- NaAuF4 in I4/mcm: HSE06 hybrid DFT calculated min. direct gap 4.24 eV
- rhombohedral As2O3 in R3m, No. 160: r2SCAN+rVV10 D_calc 3.68 g/cm^3, E_hull (compound itself excluded from the hull) 80 meV per atom, cohesive energy of the solid 4.15 eV atom⁻¹ [measured: As2O3 (amorphous): density = 3.74 g/cm³ (298 K); As2O3 (phase not stated): cohesive energy = 4.16 eV per atom (heats of formation)]
- SrSO4 in I41/a: r2SCAN meta-GGA volume 13 Å3/atom [measured: SrSO4 (Pnma): volume = 12.78 Å³/atom (diffraction)]
- triclinic Ca2Al2(B2O5)(BO3)2 in P-1, No. 2: an optimally tuned hybrid calculated band gap 9.1 eV
- triclinic Ca3Be2F10 in P-1, No. 2: DFT (PBE) E_form -3.6 eV atom⁻¹
- tetragonal CsAuI2Cl in I4/mmm, No. 139: r2SCAN meta-GGA total magnetic moment per atom 0.0 μB/atom
- orthorhombic HgBrCl in Pnma, No. 62: HSE06 hybrid DFT calculated min. direct gap 3.64 eV
- triclinic Li2Al2SeSCl4 in P1, No. 1: HSE06 hybrid DFT calculated band gap 5.2 eV
- triclinic CmWO3N in P1, No. 1: r2SCAN+rVV10 D_calc 10.35 g/cm^3, E_hull (compound itself excluded from the hull) 21 meV per atom, cohesive energy of the solid 6.80 eV atom⁻¹
- Cu2FeVO4 in C2/m: r2SCAN+U E_form -1.5 eV atom⁻¹
- monoclinic Mn4TiS8 in C2/m, No. 12: DFT (PBEsol) largest site-resolved magnetic moment 1.89 μ_B, saturation magnetisation μ_0M_s 0.00 T, modulus of the electron spin polarization P(EF) 0.0 %, min(E_non-FM) − EFM -17 meV per magnetic atom
- monoclinic RbTaCl6 in C2/c, No. 15: G0W0 from r2SCAN calculated difference between the direct and fundamental G0W0 band gaps without excitonic effects 0.00 eV
- pilsenite (Bi4Te3): r2SCAN+rVV10 E_form -0.2 eV atom⁻¹
- trigonal Tl2Zr5Se8Br6 in P-3, No. 147: HSE06, on r2SCAN+rVV10's cells HSE06 Eg(ε∥ = +1%) − Eg(ε∥ = 0) 140 meV
- tetragonal ScBeSi in I4_1md, No. 109: r2SCAN meta-GGA volume 15 Å3/atom
- LiFeF4 in P-1: r2SCAN meta-GGA D_calc 3.49 g/cm^3, E_hull (compound itself excluded from the hull) 20 meV per atom, cohesive energy of the solid 4.42 eV atom⁻¹